Computed values

| Formula | Symmetry | Case | Theory | Remark | Result | experiment |
|---|---|---|---|---|---|---|
| SrCaAu<sub>2</sub>As<sub>2</sub> (strontium calcium gold arsenide) | Imm2 | - | PBEsol+D3(BJ) | doubtful: it includes the strain energy of another functional's geometry | alloy formation enthalpy from the P63/mmc parent compounds SrAuAs and CaAuAs 9.430 meV/atom | - |
| ZrAuZn<sub>2</sub> intermetallic | Fm-3m | on the lattice of TiAuZn2 | GGA-PBEsol | - | resistivity ρ at 300 K 34.5 micro-ohm cm | - |
| TaVCu6Zn4 | I4/mmm | +3.6% shear strain between [110] and [001] | r²SCAN | - | mean nearest-neighbour (NN) spacing 2.556 Å; shortest center-to-vertex distance in the Ta coordination polyhedron 2.656 Å; longest Ta bond length in the first coordination shell 2.720 Å | - |
| Ta<sub>2</sub>O<sub>5</sub> (tantalum oxide) | Cmmm | +1.6% biaxial strain in the (010) plane | HSE | - | calculated direct band gap 3.989 eV | unstrained Ta2O5 (Amm2): band gap = 4.0 eV (powder, diffuse reflectance) |
| Ba2NbO4 | I4/mmm | - | MACE-MPA-0 (machine-learned potential) | - | G<sub>Hill</sub> 43.59 GPa; Hill-averaged Young's modulus 110.6 GPa; single-crystal elastic constant C11 170.7 GPa; single-crystal elastic constant C12 35.73 GPa; single-crystal elastic constant C13 49.00 GPa; single-crystal elastic constant C33 114.5 GPa | - |
| MgSrPdAg intermetallic | R3m | - | GGA-PBEsol | - | heat of formation -0.42 eV per atom | - |
| Cd3Se2Te | P3m1 | +3% biaxial strain in the (0001) plane, other dimensions held | r²SCAN | without LO-TO splitting | highest-frequency Γ mode without LO–TO splitting 183 cm^-1 | - |
| Ga<sub>5</sub>Al<sub>3</sub>N<sub>6</sub>As<sub>2</sub> | P3m1 | - | GGA-PBEsol | - | volume 13.4 Å^3/atom | - |
| RbNaCdF<sub>6</sub> (rubidium sodium cadmium fluoride) | P312 | +1.5% shear strain between [11-20] and [0001] | CHGNet 0.3.0 (machine-learned potential) | - | elastic strain energy 0.090 meV/atom; shear stress τ 0.112 GPa | - |
| beta-Si3N4 | P63/m | -2.25% uniaxial strain along [11-20], other dimensions held | r²SCAN | - | elastic strain energy 7.276 meV/atom; uniaxial normal stress (compression negative) -10.01 GPa | - |
| ordered PbGe<sub>0.5</sub>Si<sub>3.5</sub> | R3m | - | r2SCAN+rVV10 | - | electronic DOS in a window of about ±0.2 eV centered on the Fermi energy 0.092 states/eV per atom | - |
| matlockite-type BaFCl | P4/nmm | +1.2% shear strain between [001] and [110] | HSE | - | lowest optical phonon frequency at Γ (imaginary shown as negative) 79.35 cm^-1 | - |
| Mg4Hg2Te3S3 | P1 | - | PBEsol+D3 | - | harmonic mean of the directional hole effective masses 0.369 mₑ; alloy formation enthalpy from the Cc parent compounds Mg<sub>2</sub>HgTe<sub>3</sub> and Mg<sub>2</sub>HgS<sub>3</sub> 30.11 meV/atom | - |
| Cu<sub>3</sub>Rh<sub>2</sub>Pt intermetallic | P3m1 | - | HSE | - | electronic DOS in a window of about ±0.2 eV centered on the Fermi energy 0.701 states/eV per atom | - |
| MnNi<sub>2</sub>CuN (manganese nickel copper nitride) | P4/mmm | - | r²SCAN | not the ground state | electronic DOS in a window of about ±0.4 eV centered on the Fermi energy 0.552 states/eV per atom; electron spin polarization in an energy window around E<sub>F</sub> -23.75 %; largest local magnetic moment (spin contribution) 3.339 μB | - |
| In<sub>3</sub>AlAs<sub>3</sub>Sb | Pm | - | GGA-PBEsol | - | G<sub>Hill</sub> 26.28 GPa; Hill-averaged Young's modulus 67.92 GPa; ν<sub>H</sub> 0.292; empirical-model Hv 3.968 GPa; longitudinal sound speed in the polycrystalline material 4.125 km s⁻¹; transverse acoustic velocity v<sub>T</sub> in polycrystalline form 2.234 km s⁻¹ | - |
| RbAlC2O6 | R-3 | - | HSE | - | calculated direct band gap 7.005 eV; G<sub>Hill</sub> 35.92 GPa; Hill-averaged Young's modulus 90.68 GPa; single-crystal elastic constant C11 184.8 GPa; single-crystal elastic constant C12 32.05 GPa; single-crystal elastic constant C13 35.73 GPa | - |
| CaRhAlSi2 | I-4m2 | - | HSE | - | single-crystal elastic constant C33 238.9 GPa; single-crystal elastic constant C44 77.17 GPa; ν<sub>H</sub> 0.258; longitudinal sound speed in the polycrystalline material 6.750 km s⁻¹; transverse acoustic velocity v<sub>T</sub> in polycrystalline form 3.856 km s⁻¹; Debye characteristic temperature from elastic data 497.4 K | - |
| PbBeSnTe3 | Imm2 | - | r²SCAN | doubtful: it relaxed to a cell whose proportions differ from the given one's by over 8% | volume 31.7 Å^3/atom | - |
| LuInSi<sub>2</sub>O<sub>7</sub> | C2 | - | GGA-PBEsol | - | lowest optical phonon frequency at Γ (imaginary shown as negative) 96.21 cm^-1; average electronic part of the relative permittivity 3.427; n<sub>∞</sub> (orientational average) 1.851 | - |
| Cr<sub>5</sub>S<sub>4</sub> (chromium sulfide) | I4/m | - | GGA-PBEsol | not the ground state | bulk modulus B<sub>0</sub> 133 GPa | - |
| HfTaMo<sub>4</sub> intermetallic | Cmmm | - | PET-MAD-S 1.6 (machine-learned potential) | - | heat of formation -0.15 eV per atom | - |
| SrAl<sub>2</sub>Te<sub>4</sub> (strontium aluminum telluride) | P4/nbm | -2% biaxial strain in the (110) plane | r²SCAN | - | elastic strain energy 5.795 meV/atom; mean in-plane stress σ<sub>∥</sub> (positive = tensile) -1.418 GPa | - |
| BaScAl intermetallic | P4/nmm | - | HISS | - | volume 33.4 Å^3/atom | - |